Crystal	Symmetry	System	Theory	Remark	Atomic volume [Å³/atom]	measured
ZnSn3O4	Pmm2	at 4.5 GPa	PBE+D3(BJ)	-	15.4	-
orthorhombic Mo2C	-	-	DFT (PBE)	-	12.5	-
W3Mo5N8	P-6m2	-	DFT (r2SCAN)	-	10.1	-
NbMo2CrN4	P-3m1	-	LAK	-	10.1	-
AgLiTa2S6	Cmmm	at 6 GPa	DFT (r2SCAN)	-	18.8	-
Ni6CSi2	P-62m	-	PET-OMat-S (machine-learned potential)	-	10.2	-
SrSn2Sb2	P-3m1	-	SevenNet-l3i5 (machine-learned potential)	-	34.0	-
ZnBi	Pbca	+3% biaxial strain in the (001) plane	DFT-LDA	-	26.4	unstrained ZnBi (P63mc): volume = 33.44 Å³/atom (diffraction)
PbGe5C2	P3m1	-	GFN1-xTB (tight binding)	-	21.0	-
MnFe4	I4/mmm	-2% biaxial strain in the (001) plane	CHGNet 0.3.0 (machine-learned potential)	-	10.4	-
Y2AlN3	P-3m1	at 8 GPa	MACE-MPA-0 (machine-learned potential)	-	12.1	-
Sn5Ge4Si	Cm	-	DFT (PBEsol)	-	28.0	-
Y5Si3C	P63/mcm	-	MACE-MPA-0 (machine-learned potential)	-	22.0	-
CdZnS2	P3m1	-	PBEsol+D3(BJ)	-	21.6	-
SiGe	Amm2	-	DFT-LDA	-	20.6	-
α-Ga2O3	R-3c	-1.5% biaxial strain in the (11-20) plane	PET-OMat-S (machine-learned potential)	-	9.9	unstrained Ga2O3 (C2/m): volume = 10.44 Å³/atom (273 K, diffraction)
CuCl2	P4/mmm	-	GFN1-xTB (tight binding)	-	23.5	CuCl2 (C2/m): volume = 21.92 Å³/atom (diffraction)
AgAl	R-3m	-	SevenNet-0 (machine-learned potential)	-	17.0	-
cinnabar-type CdTe	P3221	-	LDA+U+SOC	-	29.3	CdTe (F-43m): volume = 34.01 Å³/atom (diffraction)
WZ GaAs	-	-	SCAN	-	22.8	GaAs (F-43m): volume = 22.59 Å³/atom (diffraction)
δ′-NbN	P63/mmc	-	PET-OMat-S (machine-learned potential)	-	10.9	volume = 10.55 Å³/atom (diffraction)
cubic perovskite CsPbF3	-	-	DFT (PBE)	-	23.5	volume = 22.12 Å³/atom (diffraction)
hexagonal WC	P-6m2	-	PET-OMAD-S (machine-learned potential)	-	10.3	volume = 10.32 Å³/atom (diffraction)
AlB3N4	Imm2	at 3 GPa	rev-vdW-DF2	-	9.6	-
SbBP2	P3m1	-	DFT (PBE)	-	19.6	-
rock-salt MnS	-	-	DFT (PBE)	not the ground state	16.5	volume = 17.82 Å³/atom (diffraction)
Li2Si	R-3m	-	MACE-MPA-0 (machine-learned potential)	-	17.0	-
ZrPdSi2	Pmc21	-	PW91	-	16.6	-
MnCoPdNi	Pmm2	+1% biaxial strain in the (010) plane	SevenNet-l3i5 (machine-learned potential)	doubtful: it relaxed to a cell whose proportions differ from the given one's by over 8%	12.3	-
Al2PAs	R3m	-0.5% uniaxial strain along [1-100]	PET-OMat-S (machine-learned potential)	-	22.1	-
WMoSe4	P-6m2	-	rev-vdW-DF2	-	20.6	-
2H-WSe2	-	+1.2% biaxial strain in the (0001) plane	GFN1-xTB (tight binding)	-	19.2	unstrained WSe2 (P63/mmc): volume = 20.26 Å³/atom (diffraction)